According to DFT-r2SCAN, delafossite CuRhO2 [R-3m, #166] has a modulus of rigidity of 49 GPa and an elastic modulus (E) of 134 GPa.
At the DFT-r2SCAN level, AlGe [P-1, #2] shows a modulus of rigidity of 44 GPa and an elastic modulus (E) of 107 GPa.
According to r2SCAN+rVV10, Hg5O2F5 [C2/m, #12] has a modulus of rigidity of 14 GPa and an elastic modulus (E) of 41 GPa.
According to r2SCAN+rVV10, MgSnBi2 [I-42d, #122] has a modulus of rigidity of 13 GPa and an elastic modulus (E) of 36 GPa.
According to DFT-r2SCAN, TiV2 [I4/mmm, #139] has a modulus of rigidity of 52 GPa and an elastic modulus (E) of 136 GPa.
According to r2SCAN+U, CaZn3Ti4O12 [Im-3, #204] has a modulus of rigidity of 116 GPa and an elastic modulus (E) of 296 GPa.
According to r2SCAN+rVV10, CaAg2SnS4 [I-42m, #121] has a modulus of rigidity of 8 GPa and an elastic modulus (E) of 21 GPa.
At the r2SCAN+rVV10 level, Zr4AsTe5 [P3m1, #156] shows a modulus of rigidity of 25 GPa and an elastic modulus (E) of 62 GPa.
According to r2SCAN+rVV10, HgPb2Sb2 [R-3m, #166] has a modulus of rigidity of 12 GPa and an elastic modulus (E) of 32 GPa.
According to r2SCAN+rVV10, cubic SnO2 [Pa-3, #205] has a modulus of rigidity of 119 GPa and an elastic modulus (E) of 305 GPa. As measured, SnO2 (P42/mnm) has a shear modulus of 98 GPa (polycrystal, ultrasonic) and a Young's modulus of 263 GPa (298 K).
At the DFT-r2SCAN level, Fe8Ga [R-3, #148] shows a modulus of rigidity of 77 GPa and an elastic modulus (E) of 199 GPa.
At the DFT-r2SCAN level, Hf2S [P63/mmc, #194] shows a modulus of rigidity of 82 GPa and an elastic modulus (E) of 205 GPa.
At the r2SCAN+U level, Mn2Sn3O8 [P63mc, #186] shows a modulus of rigidity of 49 GPa and an elastic modulus (E) of 130 GPa.
At the r2SCAN+U level, spinel CdMn2O4 shows a modulus of rigidity of 39 GPa and an elastic modulus (E) of 106 GPa.
According to r2SCAN+rVV10, Cd4BeS5 [I-4, #82] has a modulus of rigidity of 22 GPa and an elastic modulus (E) of 60 GPa.
According to DFT-r2SCAN, CuAlTeS [I212121, #24] has a modulus of rigidity of 31 GPa and an elastic modulus (E) of 80 GPa.